Simulation summary

compound; space group; system; observed; functional; remark; result
amorphous InGaZnO4 (cooled at 270 K/ps); -; "O atom (bonded to 2 In and 1 Zn; 3.08 Å from the defect) at an O vacancy holding two H (charge 0; as two H on metals; the missing O was bonded to 3 Zn; nearest metals Zn at 1.6 Å, Zn at 2.1 Å, Zn at 2.3 Å, Zn at 3.1 Å and In at 3.7 Å)"; -; DFT-r2SCAN; "not checked against measurements; a learned potential made the glass; with the core hole its sign may differ"; "ΔEB(O 1s, initial state) with respect to the pristine-film O average -0.19 eV; initial-state contribution to the O 1s binding energy shift, referenced to the same atom with no defect present 0.17 eV"
amorphous 1:1:4 indium-gallium-zinc oxide; -; Zn atom (bonded to 4 O at 1.95 to 1.99 Å), quenched structure 2, no defects; -; DFT-r2SCAN; "such values missed their lab check; a learned potential made the glass; the sign means little, as η is near 1"; "⁶⁷Zn NQCC (C_Q) 10.1 MHz; quadrupolar asymmetry parameter ηQ 0.96"
amorphous SiO2 with 4.1 OH per nm²; -; reaction O-H* + Ru(EtCp)(dmpd) → O-Ru(dmpd)* + EtCpH (Ru(EtCp)(dmpd) = (2,4-dimethylpentadienyl)(ethylcyclopentadienyl)ruthenium), 1.45 nm² cell, gas at 10 Pa; -; transition-state theory on HSE06-D3(BJ)//r2SCAN+rVV10; "r2SCAN+rVV10 missed its lab check on sticking probabilities; an approximate top, which may be no true saddle; one patch of a glass that a learned potential made; the saddle may be that of another motion; the slab has a lower form; with estimated vibrations"; log10 of the forward rate constant from the adsorbed state (s⁻¹) at 250 °C -3.0
CH₄* → CH₃* + H* on the Si/Ti-terminated C54-TiSi₂(131) surface (lattice parameters a < b < c); -; -; -; RPBE//rev-vdW-DF2; not checked against measurements; ΔrE for separately adsorbed species 0.51 eV
gaseous (3-aminopropyl)triethoxysilane (APTES); -; C atom (bonded to 2 H, C and Si), one molecule in free space; -; r2SCAN on r2SCAN+rVV10 geometries; -; "ground-state Bader charge of C -0.68 e; net Bader charge of the core-ionized carbon atom, core-hole charge included -1.40 e"
gas-phase reaction HN(CH3)2 + Si(NH2)4 → NH3 + Si(NH2)3(N(CH3)2); -; "second reactant: a molecular model of an amino group; surface modeled: silicon nitride"; -; transition-state theory with Eckart tunneling on CCSD(T)//ωB97X-D3(BJ); "not checked against measurements; part of the path wasn't followed, so the barrier may be higher"; "log10 of the high-pressure-limit rate constant (cm³ molecule⁻¹ s⁻¹) at 100 °C -29.4; log10 of the high-pressure-limit rate constant (cm³ molecule⁻¹ s⁻¹) at 200 °C -26.5; log10 of the high-pressure-limit rate constant (cm³ molecule⁻¹ s⁻¹) at 300 °C -24.5; log10 of the high-pressure-limit rate constant (cm³ molecule⁻¹ s⁻¹) at 400 °C -23.1"
gadolinium and tantalum co-doped Hf₀.₅Zr₀.₅O₂, monoclinic P21/c polymorph, 12.5% and 12.5% of cation sites respectively; -; stress-free, Hf₁₂Zr₁₂Gd₄Ta₄O₆₄ SQS supercell, one configuration; -; r2SCAN+rVV10; -; "density ρ 8.317 g/cm3; effective polar optical phonon frequency 332 1/cm"
the reaction C2H5* → CH3* + CH2* on Si-terminated TiSi(210) (axes b < c < a); -; -; -; rev-vdW-DF2; -; "length of the breaking C-C bond at the TS 2.25 angstrom; imaginary frequency of the transition state (magnitude, rigid slab) 427 1/cm; total net Bader charge of the adsorbed species in the TS geometry -1.19 e; ΔZPE‡ (forward) -0.15 eV"
a-HfO₂ with a surface OH coverage of 6.7 per nm²; -; "reaction O-H* + Ru(tmm)(CO)3 → O-Ru(CO)3(tmm·H)* (Ru(tmm)(CO)3 = tricarbonyl(trimethylenemethane)ruthenium) at a full inhibitor layer of 3-hexyne (bound by hexyne + H* → C6H11*; 2.5 per nm²), less one molecule per cell,, 1.19 nm² surface unit cell, gas-phase pressure of 10 Pa"; -; transition-state theory on optB88-vdW//r2SCAN+rVV10; "not checked against measurements; from a constrained structure, not a true saddle; one patch of a glass that a learned potential made; the true top may be higher; with estimated vibrations"; "Arrhenius activation energy at 250 °C, relative to the adsorbed state 1.31 eV; log10 of the forward rate constant from the adsorbed state (s⁻¹) at 250 °C -0.7; log10 of the backward rate constant (s⁻¹) at 250 °C 5.3; log10 of the forward rate per site in s⁻¹ at 250 °C, ignoring the reverse reaction -5.5"
anatase TiO2 with 2 Dy for Ti and 1 O vacancy in 16 formula units; -; lowest arrangement found, stress-free, space group P1; -; DFT-PBEsol; "not checked against measurements; the anatase cell is probably only metastable"; "frequency of the lowest optical mode at Γ in the 47-atom cell without LO-TO splitting 52 1/cm; highest optic-mode wavenumber at the Brillouin-zone centre (cell of 47 atoms, LO–TO splitting omitted) 861 1/cm"
Hg3Tl; Pm-3m; -; a = 4.624 Å (diffraction); DFT-PBEsol; -; cell length a 4.651 angstrom
bare Cu(111) surface relative to amorphous SiO₂ with 4.1 OH nm⁻²; -; "initial uptake of MoCl5 after the inhibitor 3-hexyne (100 Pa; a full layer wherever it stays), precursor pressure at the surface 10 Pa"; -; transition-state theory on rev-vdW-DF2//r2SCAN+rVV10 (no better than guessing on published processes); "this method missed its lab check on sticking probabilities; first steps on ideal surfaces, not a film's selectivity; one patch of a glass that a learned potential made; the slab has a lower form; this approach missed its lab check on selectivity; uptake on Cu(111) is rough; uptake on SiO2 may be too low"; "log10 of the ratio of the uptake rate on Cu(111) to that on SiO₂ at 400 °C 2.5; log10 of the ratio of the uptake rate on Cu(111) to that on SiO₂ at 550 °C 1.9"
polar o-phase (Pca21) Hf₀.₇₅Zr₀.₂₅O₂ containing uncompensated O vacancies at a site concentration of 3.12%; -; stress-free, one Hf₂₄Zr₈O₆₂ SQS, monodomain, 1 = long axis, 3 = polarization direction with fluorite as the nonpolar reference; -; r2SCAN+rVV10; not checked against measurements; "piezoelectric coefficient d33 -3.6 pm/V; piezoelectric coefficient d31 -1.9 pm/V; piezoelectric coefficient d32 -1.9 pm/V; piezoelectric coefficient d15 -2.2 pm/V; piezoelectric coefficient d24 6.8 pm/V; piezoelectric strain coefficient d33,f of a laterally clamped film, along c -4.92 pm/V"
near-interface W_Hf in an a-HfO₂/a-InGa₃Zn₂O₈ stack; -; 0.6 Å from interface 2 in a-HfO₂, coordinated by 6 O; -; TASK; "one site in one model; the same calculation in HSE06 missed its lab check"; (+2/+1) charge transition level above the VBM of amorphous InGa₃Zn₂O₈ 2.27 eV
organosilicate glass (SiCOH) with CH2 as a quarter of its bridges (modelled as Si32C16O48H32); -; one Ar atom; -; r2SCAN+rVV10; "not checked against measurements; the glass is a bond-switching model"; "activation energy for permeation, from the gas phase to the top of the easiest path through the glass (median of 5 cells) 0.62 eV; permeation barrier height ΔE‡ + ΔZPE (highest point of the easiest path through the glass minus the free gas, median of 5 cells) 0.64 eV; energy barrier for diffusion along the easiest path through the glass (highest point minus lowest-energy site, median of 5 supercells) 0.86 eV; ZPE-corrected Ea for diffusion (energy maximum on the lowest-barrier route through the amorphous solid, relative to the deepest site, median of 5 cells) 0.87 eV"
w-Al₀.₇₅Sc₀.₂₅N:(Si,C) with Si substituting 8.33% of cations and C substituting 8.33% of anions; -; stress-free, Al₃₂Sc₁₂Si₄C₄N₄₄ SQS supercell, one configuration; -; r2SCAN+rVV10; -; "unit-cell volume per cation site 22.40 Å³; c/a ratio 1.544; average internal cell parameter u, in units of c 0.3929"